In2S3 (space group I41/amd), -1.5% biaxial strain in the (001) plane, other dimensions held / MACE-MPA-0+D3(BJ) (machine-learned potential) / ΔE vs. the undeformed cell 4.098 meV per atom / average in-plane stress (tensile positive) -1.915 GPa
trigonal Zn₂SrPAs (space group P3m1) / HSE06@PBE / calculated energy band gap 1.34 eV
In4Sb3N (space group P-43m) / LAK / volume per atom 31.0 Å³/atom
rhombohedral Al₂NP (space group R3m) / PET-OMAD-S (machine-learned potential) / volume per atom 15.0 Å³/atom
orthorhombic AlInAg₂Se₄ (space group Ama2) / MACE-MPA-0 (machine-learned potential) / volume per atom 27.2 Å³/atom
alpha-quartz GeO₂ (space group P3₂21), P = 1.5 GPa / PBEsol / volume per atom 13.1 Å³/atom; vs lab value: GeO2 (P3221) at ambient pressure: volume 13.53 Å³/atom (diffraction)
monoclinic Si₁₁C (space group Pm), +1% (001) biaxial strain / PBE / volume per atom 18.8 Å³/atom
hexagonal In₃I₂Br (space group P-6m2) / LDA / formation enthalpy -0.72 eV atom⁻¹